CrVO4-type thallium(III) phosphate by r2SCAN+rVV10 -> V/N 13 Å³ per atom [measured: volume 12.73 Å³/atom (diffraction)]
Cu8Al15RhO32 [C2/m] by r2SCAN+U -> V/N 9 Å³ per atom
RbAg7B24O40 [P1] by r2SCANh -> V/N 9 Å³ per atom
Bi24NbSb7S48 [P1] by r2SCAN+rVV10 -> V/N 26 Å³ per atom
LuAl3C3 [P63/mmc] by r²SCAN -> V/N 12 Å³ per atom
PaSnSb [I4/mmm] by r²SCAN -> V/N 27 Å³ per atom
rock-salt ZrSe [Fm-3m] by r²SCAN -> V/N 20 Å³ per atom
TiV8 [I4/mmm] by r²SCAN -> V/N 14 Å³ per atom